K2TiHF7 [P2_1/m, monoclinic] | r2SCAN+U+rVV10 | average volume per atom: 13.9 Å^3/atom
β-manganese sulfide | r2SCAN+rVV10 | average volume per atom: 21.0 Å^3/atom; vs experiment: volume 21.95 Å³/atom (diffraction)
HgTiS2 [R-3m, rhombohedral] | r2SCAN+rVV10 | average volume per atom: 21.9 Å^3/atom
HfPtAl [P-62m, hexagonal] | r2SCAN | average volume per atom: 17.4 Å^3/atom
ZnNb3Se6 [P6_322, hexagonal] | r2SCAN | average volume per atom: 20.7 Å^3/atom
NaAuGe [Imm2, orthorhombic] | r2SCAN | average volume per atom: 20.1 Å^3/atom; vs experiment: volume 20.09 Å³/atom (diffraction)
CuPt-ordered GaAlAs2 [R3m] | HSEsol | average volume per atom: 22.4 Å^3/atom
alpha-hafnium tetrafluoride | r2SCAN0 | average volume per atom: 11.8 Å^3/atom; vs experiment: HfF4 (C2/c): volume 11.89 Å³/atom (diffraction)